Compound & Symmetry & System & Functional & Remark & Result & measured \\
\hline
CaCN2 & R-3m & under an applied pressure of 6 GPa & GGA-PBEsol & - & volume 13.2 Å3/atom & CaCN2 (R-3m) at ambient pressure: volume 14.54 Å³/atom (diffraction) \\
HfSiC2 & P3m1 & +1.6% biaxial strain in the (0001) plane, other dimensions held & SevenNet-l3i5+D3(BJ) (machine-learned potential) & - & strain energy 7.161 meV/atom; mean biaxial stress (tension positive) 5.212 GPa & - \\
zinc-blende GaAs & - & +2.25% shear, axes [110] and [001] & GGA-PBEsol & - & strain energy 1.917 meV/atom; stress in shear 1.196 GPa & - \\
B2NP & Pmc21 & - & GGA-PBEsol & - & polycrystalline longitudinal sound velocity 12.77 km s⁻¹; shear sound speed (polycrystalline) 8.213 km s⁻¹; Debye temperature from elastic wave velocities 1311 K & - \\
Mg3Sb2 & P-3m1 & under an applied pressure of 1 GPa & HSE06@PBE & - & theoretical bandgap energy 0.62 eV & Mg3Sb2 (P-3m1) at ambient pressure: band gap 0.82 eV (0 K) \\
TiSiO4 & I-4m2 & uniaxial strain ε = +2.4% along [110] & rigid-ion Morse (force field) & - & strain energy 4.850 meV/atom; uniaxial stress (tension positive) 6.325 GPa & - \\
rock-salt SrS & Fm-3m & at 4 GPa & GW (G₀W₀@PBE) & - & theoretical bandgap energy 3.68 eV & SrS (Fm-3m) at ambient pressure: band gap 4.1 eV \\
LaCo2B2 & I4/mmm & +1% uniaxial strain along [001] & GGA-PBEsol & - & volume 12.9 Å3/atom & - \\
fluorite-type SrF2 & - & +0.75% equibiaxial strain in (110) & vdW-DF-cx & - & strain energy 0.718 meV/atom; mean biaxial stress (tension positive) 0.986 GPa & - \\
PtCu3 & Pm-3m & under an applied pressure of 12 GPa & r²SCAN & doubtful & electron-phonon coupling constant λ 0.123; conduction-electron mean free path at 300 K 34.34 nm & - \\
Ru3Ir & Pm-3m & - & GGA-PBE & - & volume 14.0 Å3/atom & - \\
WCo2Ag & P4/mmm & on the lattice of TaCo2Ag & DFT-LDA & - & DOS within ~0.2 eV of EF 1.328 states/eV per atom; Fermi velocity averaged over the Fermi surface 2.157 10⁵ m/s; largest local magnetic moment (spin contribution) 0.000 Bohr magnetons & - \\
Nb3Ag & Pm-3m & fixed W3Ag cell & r²SCAN & - & DOS within ~0.2 eV of EF 1.088 states/eV per atom; Fermi velocity averaged over the Fermi surface 4.479 10⁵ m/s; isotropically averaged Drude plasma energy 7.101 eV; directionally averaged resistivity–mean free path product 5.473 10⁻¹⁶ Ω m² & - \\
TaIrCo2 & P4/mmm & - & GGA-PBEsol & - & directionally averaged resistivity–mean free path product 10.02 10⁻¹⁶ Ω m²; basal-plane resistivity scaling figure of merit (ρ0λ) 11.02 10⁻¹⁶ Ω m²; ρλ figure of merit for c-axis transport 8.475 10⁻¹⁶ Ω m²; Voigt-Reuss-Hill Poisson ratio ν_VRH 0.265; polycrystalline longitudinal sound velocity 5.689 km s⁻¹; shear sound speed (polycrystalline) 3.219 km s⁻¹ & - \\
Ti3HfCN3 & P4mm & - & r²SCAN & doubtful: it includes the strain energy of another functional's geometry & ΔEf -1.75 eV per atom & - \\
wurtzite AlN & P63mc & - & GGA-PBEsol & - & elastic constant C33 357.4 GPa; elastic constant C44 110.8 GPa; Voigt-Reuss-Hill Poisson ratio ν_VRH 0.253; Vickers hardness (empirical model) 18.02 GPa; polycrystalline longitudinal sound velocity 10.54 km s⁻¹; shear sound speed (polycrystalline) 6.061 km s⁻¹ & C33 395 GPa (hexagonal, single crystal, 298 K), C44 125 GPa, Poisson's ratio 0.25 (ceramic, hot-pressed), Vickers hardness 1225 kgf/mm² (298 K), longitudinal speed of sound 10400 m/s (single crystal, thickness extensional mode), transverse speed of sound 6333 m/s (wurtzite) \\